DFT results

## cubic SrTiO3, +2% isotropic strain within the (111) plane
GGA-PBE results
lowest ω_opt(Γ) (< 0 if imaginary): -194.2 cm⁻¹
ε∞ (isotropic average): 6.438
polarization-averaged long-wavelength refractive index: 2.537
measured: unstrained SrTiO3 (Pm-3m): electronic permittivity = 6.2 (square of refractive index), refractive index = 2.4254 (at 560 nm, 293 K)

## Cu3Au-type PtCu3
vdW-DF-cx results
lowest ω_opt(Γ) (< 0 if imaginary): 140.8 cm⁻¹